Simulation summary

## hexagonal BaCaAsH [P6<sub>3</sub>mc]
HSE06 hybrid DFT results
mean atomic volume: 28.4 Å^3/atom

## rhombohedral MgMn<sub>2</sub>HfO<sub>6</sub> [R3]
MACE-MPA-0 (machine-learned potential) results
mean atomic volume: 11.3 Å^3/atom

## Zr3W [Immm]
r2SCAN meta-GGA results
mean atomic volume: 21.2 Å^3/atom

## rhombohedral Cd<sub>6</sub>S<sub>5</sub>Te [R3]
r2SCAN meta-GGA results
mean atomic volume: 26.9 Å^3/atom

## cubic MoCr<sub>4</sub>Al [F-43m]
GGA-PBEsol results
mean atomic volume: 12.5 Å^3/atom

## orthorhombic Ag<sub>2</sub>GeTe<sub>3</sub> [Cmc2<sub>1</sub>]
GGA-PBEsol results
mean atomic volume: 30.3 Å^3/atom

## tetragonal CaAu<sub>2</sub>Si<sub>2</sub> [I4/mmm]
r2SCAN meta-GGA results
mean atomic volume: 18.9 Å^3/atom
measured: volume 18.70 Å³/atom (diffraction)

## tetragonal MgZrIrCo [P4<sub>2</sub>/mmc]
GGA-PBEsol results
mean atomic volume: 15.2 Å^3/atom

## tetragonal Tl<sub>2</sub>CuAuI<sub>6</sub> [I4/mmm]
vdW-DF-C09 results
mean atomic volume: 34.5 Å^3/atom

## HfZr2N [Cmc21], -1.5% biaxial strain in the (010) plane
PET-OMat-S (machine-learned potential) results
mean atomic volume: 17.6 Å^3/atom

## rhombohedral CdSn<sub>3</sub>Se<sub>4</sub> [R-3m], R3m-ordered, unlike-pair fraction 12%
r2SCAN meta-GGA results
mean atomic volume: 26.2 Å^3/atom

## A15 Ti<sub>3</sub>Pt
TM results
mean atomic volume: 15.7 Å^3/atom
measured: volume 15.91 Å³/atom (diffraction)

## rhombohedral GaB<sub>4</sub>P<sub>5</sub> [R3m], under biaxial strain of -1.5% in the (0001) plane
r2SCAN meta-GGA results
mean atomic volume: 12.8 Å^3/atom

## cubic LiScPdGe [P-43m], under biaxial strain of -1.5% in the (111) plane
PET-MAD-S 1.6 (machine-learned potential) results
mean atomic volume: 15.9 Å^3/atom

## Ni8CuRhAl10 [I4/mmm]
r2SCAN meta-GGA results
mean atomic volume: 12.0 Å^3/atom

## orthorhombic ScIn<sub>3</sub>AlN<sub>5</sub> [Imm2]
SevenNet-l3i5 (machine-learned potential) results
mean atomic volume: 14.6 Å^3/atom

## Ag3NO3Se [R3c], +0.5% uniaxial strain along [1-100]
r2SCAN meta-GGA results
mean atomic volume: 14.9 Å^3/atom

## L10 NiFe [P4/mmm]
SCAN+rVV10 results
mean atomic volume: 10.9 Å^3/atom
measured: volume 11.49 Å³/atom (diffraction)

## TiTa2Mo [Fm-3m]
GGA-PBEsol results
mean atomic volume: 16.5 Å^3/atom

## tetragonal AgInGa<sub>5</sub> [P4/mmm], under biaxial strain of -2.4% in the (110) plane
PET-OMat-S (machine-learned potential) results
remark: doubtful: it relaxed to a cell whose proportions differ from the given one's by over 8%
mean atomic volume: 20.9 Å^3/atom

## cubic Cs<sub>2</sub>KVBr<sub>6</sub> [Fm-3m]
GGA-PBEsol results
mean atomic volume: 34.8 Å^3/atom

## Ti4MnPd3 [P4/mmm]
PET-OMat-S (machine-learned potential) results
mean atomic volume: 15.1 Å^3/atom

## Ta5Mn3 [P4/mmm], +2.25% uniaxial strain along [001]
r2SCAN meta-GGA results
mean atomic volume: 15.4 Å^3/atom

## orthorhombic magnesium silicon nitride [Pna2<sub>1</sub>], +1.6% axial strain in the [001] direction
r2SCAN meta-GGA results
mean atomic volume: 10.7 Å^3/atom

## tetragonal NpRu<sub>2</sub>Si<sub>2</sub> [I4/mmm]
DFT-LDA results
mean atomic volume: 15.8 Å^3/atom
measured: volume 16.33 Å³/atom (diffraction)

## orthorhombic LiSiNO [Pmmn]
GGA-PBEsol results
mean atomic volume: 7.6 Å^3/atom

## tetragonal Cr<sub>2</sub>Co<sub>3</sub>Cu [P4/mmm]
r2SCAN meta-GGA results
remark: doubtful
mean atomic volume: 10.9 Å^3/atom

## monoclinic Cu<sub>2</sub>ZnSi<sub>2</sub> [C2/m], under biaxial strain of +2% in the (001) plane
HSEsol results
mean atomic volume: 14.8 Å^3/atom

## tetragonal Ti<sub>4</sub>N<sub>5</sub> [I4/m]
GGA-PBEsol results
mean atomic volume: 10.0 Å^3/atom

## tetragonal Al<sub>2</sub>GeSe [I-42d], under biaxial strain of -1.6% in the (001) plane
r2SCAN meta-GGA results
mean atomic volume: 23.2 Å^3/atom

## pseudobrookite Sc<sub>2</sub>TiO<sub>5</sub>
MACE-MPA-0 (machine-learned potential) results
mean atomic volume: 12.9 Å^3/atom

## A15 Ta<sub>3</sub>Au, -2.4% axial strain in the [110] direction
r2SCAN meta-GGA results
mean atomic volume: 17.6 Å^3/atom
measured: unstrained Ta3Au (Pm-3n): volume 17.78 Å³/atom (diffraction)